Q: What does GFN1-xTB (tight binding) give for SnSi2Ge3 (I-4m2) (-3% biaxial strain in the (001) plane)?
A: The volume is 23.9 Å³/atom.

Q: What does GGA-PBE give for NbOF₂ (P4/mmm, No. 123)?
A: The volume is 16.5 Å³/atom.

Q: What does PET-OMat-S (machine-learned potential) give for Si₃C (R3m, No. 160) (15 GPa)?
A: The volume is 12.8 Å³/atom.

Q: What does GGA-PBEsol give for PbZnSeTe (R3m)?
A: The volume is 25.4 Å³/atom.

Task: estimate the SevenNet-0 (machine-learned potential) result for wurtzite MnN.
Answer: volume 10.0 Å³/atom

Q: What does r²SCAN give for CoAuInBi (Pmn2₁, No. 31)?
A: The volume is 20.5 Å³/atom.

Q: What does r2SCAN+D3(BJ) give for InS (R3m, No. 160)?
A: The volume is 26.4 Å³/atom.
In experiments on InS (Pnnm), the volume is 23.29 Å³/atom (diffraction).

Q: What does PBE+U give for KCuCoF₅ (Imma, No. 74)?
A: The volume is 14.9 Å³/atom.